Calculated properties

We ran r²SCAN+U on CrRuF6 [R-3] and found that its cell volume per atom is 11.9 Å^3/atom. When triclinic Zn<sub>3</sub>Cs<sub>2</sub>N<sub>2</sub>S [P-1, No. 2] is calculated with r²SCAN, the cell volume per atom is 25.4 Å^3/atom. We ran GGA-PBE on rhombohedral V<sub>3</sub>N<sub>2</sub> [R-3, No. 148] and found that its cell volume per atom is 10.0 Å^3/atom. We ran r²SCAN on orthorhombic EuHF [Pnma, No. 62] and found that its cell volume per atom is 14.8 Å^3/atom. We ran r²SCAN on monoclinic Fe<sub>2</sub>Sr<sub>7</sub>Se<sub>10</sub> [C2/m, No. 12] and found that its cell volume per atom is 29.2 Å^3/atom. We ran GGA-PBE on trigonal Ga<sub>3</sub>Ir<sub>2</sub>Sc<sub>2</sub>Lu [P3m1, No. 156] and found that its cell volume per atom is 18.6 Å^3/atom. When monoclinic Pb<sub>2</sub>KO<sub>4</sub> [P2/m, No. 10] is calculated with r²SCAN, the cell volume per atom is 18.9 Å^3/atom. We ran r²SCAN on LaNiAs [P63/mmc] and found that its cell volume per atom is 20.5 Å^3/atom. We ran r²SCAN on monoclinic Cu<sub>3</sub>Cl<sub>4</sub> [P2<sub>1</sub>/c, No. 14] and found that its cell volume per atom is 20.7 Å^3/atom. When tetragonal Ru<sub>2</sub>SrP<sub>2</sub> [I4/mmm, No. 139] is calculated with GGA-PBE, the cell volume per atom is 18.6 Å^3/atom. We ran r²SCAN on tetragonal NiSrGe<sub>2</sub>As [I4mm, No. 107] and found that its cell volume per atom is 19.2 Å^3/atom. We ran GGA-PBE on α2-ZnAu<sub>3</sub> and found that its cell volume per atom is 17.1 Å^3/atom. As measured, it has a volume of 16.26 Å³/atom (diffraction). We ran r²SCAN+U on trigonal MgNb<sub>2</sub>O<sub>6</sub> (magnesium niobate) [P3, No. 143] and found that its cell volume per atom is 11.2 Å^3/atom. Experiment gives MgNb2O6 (Pbcn) a volume of 11.31 Å³/atom (diffraction). We ran GGA-PBEsol on monoclinic LaSbCN<sub>2</sub> [P2<sub>1</sub>/m, No. 11] and found that its cell volume per atom is 18.3 Å^3/atom. When CsLiMgI4 [No. 23] is calculated with r²SCAN, the cell volume per atom is 45.7 Å^3/atom. When LaH3 [Fm-3m] is calculated with r²SCAN, the cell volume per atom is 10.8 Å^3/atom. When tetragonal Os<sub>2</sub>UY<sub>2</sub> [P4/mbm, No. 127] is calculated with r²SCAN, the cell volume per atom is 22.2 Å^3/atom. When monoclinic Cu<sub>3</sub>KO<sub>2</sub> [C2/c, No. 15] is calculated with r²SCAN, the cell volume per atom is 20.1 Å^3/atom. We ran r²SCAN+rVV10 on Ta6TeSe2 [C2/m] and found that its cell volume per atom is 20.1 Å^3/atom. We ran r²SCAN on orthorhombic K<sub>5</sub>CsO<sub>2</sub>I<sub>2</sub> [Cmmm, No. 65] and found that its cell volume per atom is 31.6 Å^3/atom. When rhombohedral Gd<sub>2</sub>NaCF<sub>3</sub> [R3m, No. 160] is calculated with GGA-PBE, the cell volume per atom is 15.8 Å^3/atom. When monoclinic Cu<sub>6</sub>Cs<sub>3</sub>O<sub>8</sub> [P2/m, No. 10] is calculated with r²SCAN, the cell volume per atom is 18.2 Å^3/atom. We ran r²SCAN+D4 on Bi3GaPoTe4 [P3m1] and found that its cell volume per atom is 33.4 Å^3/atom. When tetragonal silver indium sulfide is calculated with GGA-PBE, the cell volume per atom is 25.2 Å^3/atom. Measurements on it find a volume of 24.16 Å³/atom (diffraction). When orthorhombic Sn<sub>4</sub>AuCs<sub>3</sub> [Imm2, No. 44] is calculated with r²SCAN, the cell volume per atom is 44.6 Å^3/atom. We ran GGA-PBE on hexagonal Ru<sub>3</sub>HoB<sub>2</sub> [P6/mmm, No. 191] and found that its cell volume per atom is 13.2 Å^3/atom. Experimentally, it has a volume of 13.01 Å³/atom (diffraction). We ran GGA-PBE on ThUC3 [I213] and found that its cell volume per atom is 14.4 Å^3/atom. We ran r²SCAN on LaLuF6 [P1] and found that its cell volume per atom is 12.4 Å^3/atom. We ran r²SCAN+U on orthorhombic Fe<sub>2</sub>Co<sub>2</sub>Sr<sub>5</sub>O<sub>11</sub> [Aea2, No. 41] and found that its cell volume per atom is 13.4 Å^3/atom. When trigonal Mn<sub>5</sub>As<sub>2</sub>Te<sub>2</sub> [P-3m1, No. 164] is calculated with r²SCAN+rVV10, the cell volume per atom is 20.7 Å^3/atom. We ran r²SCAN on hcp germanium and found that its cell volume per atom is 18.8 Å^3/atom. Experiment gives Ge (Fd-3m) a volume of 22.64 Å³/atom (298 K, diffraction). When Be3ScO3F3 [R3] is calculated with HSE, the cell volume per atom is 9.3 Å^3/atom.